In3GaO6 (R3) by r²SCAN => calculated band gap 2.04 eV
KMgSb(10-10) surface (No. 186), 8.3-Å-thick slab by PBE0@PBE => calculated band gap 1.96 eV
indium(II) sulfide (InS) (No. 194) by PBE+D3(BJ)+SOC => calculated band gap 0.75 eV [expt.: InS (orthorhombic, Pnnm): band gap = 2.11 eV (single crystal, 10 K, optical absorption)]
In5GaTe3Se3 (No. 8), ultrathin sheet, 1-layer by PBE+D3(BJ) => calculated band gap 1.50 eV
PbSb2O6-type calcium metaantimonate(11-20) surface, 5.3-Å-thick slab by revTPSS => calculated band gap 2.10 eV [expt.: bulk CaSb2O6 (P-31m): band gap = 5.0 eV (powder, optical)]
α-zirconium(0001) surface (No. 194), 7.7-Å-thick slab by RPBE => calculated band gap 0.00 eV [expt.: bulk Zr (P63/mmc): band gap = 0 eV (a metal, no gap)]
PdZnAl4 (I422), (100) surface, 9.3 Å film by r²SCAN => calculated band gap 0.00 eV
sinoite (disilicon dinitride oxide) by DFT-LDA => calculated band gap 4.95 eV